{"formula": "GaAl₂As₃ (112̄0) surface", "sg": "P3m1", "case": "6.0 Å thick layer", "xc": "HSE06@PBE", "conduction band minimum below the vacuum level [eV]": 4.8}
{"formula": "HfZr₇C₅N₃", "sg": "Cm", "xc": "PET-OMat-S (machine-learned potential)", "atomic volume [A^3/atom]": 13}
{"formula": "ordered Zr₂AlSb₀.₅P₀.₅", "sg": "Pm", "xc": "PET-MAD-S 1.6 (machine-learned potential)", "formation energy [eV per atom]": -0.8}
{"formula": "Zn3Ge", "sg": "I4/mmm", "xc": "DFT (PBE)", "lattice parameter a [angstrom]": 4.011, "c [angstrom]": 8.067, "density [g/cm³]": 6.879, "average distance from each atom to its closest neighbor [angstrom]": 2.836, "shortest interatomic distance [angstrom]": 2.836}
{"formula": "beta-SbO₂", "case": "Se_Sb defect (4-fold site), 1 in every 12 substituted", "xc": "r2SCAN+D3(BJ)-ATM", "computed largest spacing between adjacent energy levels near the Fermi level [eV]": 2.481, "computed HOMO-LUMO gap [eV]": 0.000, "expt.": "undoped SbO2 (phase not stated): optical gap 2.95 eV (UV spectroscopy)"}
{"formula": "In₂AlN₃", "sg": "Cmc2₁", "case": "In_Al⁰ defect, periodic cell with 36 atoms", "xc": "DFT (PBEsol)", "average displacement of first-nearest-neighbor atoms away from the defect site [angstrom]": 0.199, "largest atomic shift in the host crystal [angstrom]": 0.205}
{"formula": "B3 TiC (110) surface", "case": "10.0 Å thick layer", "xc": "DFT (PBE)", "average distance from each atom to its closest neighbor [angstrom]": 2.002, "slab thickness between the outermost nuclei [angstrom]": 8.220, "shortest interatomic distance [angstrom]": 1.977}
{"formula": "PdPtGeSi", "sg": "Pmn2₁", "xc": "rSCAN", "average DOS within approximately ±0.4 eV of the Fermi level [states/eV per atom]": 0.252}
{"formula": "ordered HfSTe₀.₂₅Se₀.₇₅", "case": "free-standing 2D crystal", "xc": "HSEsol", "computed band-gap energy [eV]": 0.9}
{"formula": "MoNiSi", "sg": "F4̄3m", "case": "V_Ni⁰ defect, periodic cell with 24 atoms", "xc": "DFT (PBEsol)", "remark": "doubtful", "total spin magnetic moment of the cell [μ_B]": 2.482}
{"formula": "beta-H₂CoO₂", "case": "free-standing 2D crystal, layer count 3", "xc": "rev-vdW-DF2", "cleaving energy [J/m2]": 0.5}
{"formula": "HgZrS₃ (112̄0) surface", "sg": "R3̄c", "case": "9.9 Å thick layer", "xc": "WC", "ionization potential [eV]": 6.1}
{"formula": "Sc₂Se₂Te", "sg": "R3̄m", "case": "free-standing 2D crystal, layer count 2", "xc": "rev-vdW-DF2", "ionization potential [eV]": 5.8}
{"formula": "Cd6SeSTe4", "sg": "P3", "xc": "DFT-LDA", "formation energy [eV per atom]": -0.4}
{"formula": "SbGaSe₂S", "case": "free-standing 2D crystal", "xc": "DFT (PBE)", "ionization potential [eV]": 5.5}
{"formula": "HfSSe", "sg": "P3m1", "case": "free-standing 2D crystal, 1-layer", "xc": "DFT (PBEsol)", "remark": "doubtful", "conduction band minimum below the vacuum level [eV]": 5.2}
{"formula": "ZrGeO₄", "case": "(001) thin film, around 11 Å in thickness", "xc": "DFT (PBEsol)", "ionization potential [eV]": 7.5}
{"formula": "ordered Ga₀.₅Al₀.₅N", "sg": "P3m1", "case": "Sn_Ga defect (site 2 of 2), 1 in every 8 substituted", "xc": "DFT (PBEsol)", "lattice parameter a [angstrom]": 3.173, "c [angstrom]": 10.33, "mean distance between the dopant and its 4 nearest neighbours [angstrom]": 2.101, "volumetric strain based on volume per atom [%]": 2.946}
{"formula": "CoPd", "sg": "P6̄m2", "xc": "DFT (PBE)", "average DOS within approximately ±0.2 eV of the Fermi level [states/eV per atom]": 0.984, "avg. Fermi velocity v_F [10⁵ m/s]": 3.466, "near-E_F spin polarization [%]": -72.64, "maximum local spin moment [μ_B]": 1.984, "expt.": "Co0.5Pd0.5 (alloy, Fm-3m): ordered moment 1.97 μB (for Co, magnetic diffuse neutron scattering)"}
{"formula": "MnZnS₂", "sg": "P4/mmm", "xc": "r2SCAN meta-GGA", "average DOS within approximately ±0.4 eV of the Fermi level [states/eV per atom]": 0.189, "near-E_F spin polarization [%]": 19.30, "maximum local spin moment [μ_B]": 4.133}
{"formula": "ordered Sc₀.₅In₀.₅N", "sg": "C2/m", "xc": "DFT (PBEsol)", "remark": "doubtful: it includes the strain energy of another functional's geometry", "formation energy [eV per atom]": -0.9}
{"formula": "SnSb (100) surface", "sg": "Pmna", "case": "12.0 Å thick layer", "xc": "PBE+D3", "electron work function [eV]": 4.1}
{"formula": "TaVRu₂", "sg": "P4/mmm", "xc": "DFT (PBE)", "computed band-gap energy [eV]": 0.0}
{"formula": "Ge₅Si₉", "sg": "Imm2", "xc": "DFT (PBE)", "remark": "doubtful: it includes the strain energy of another functional's geometry", "formation energy [eV per atom]": 0.0}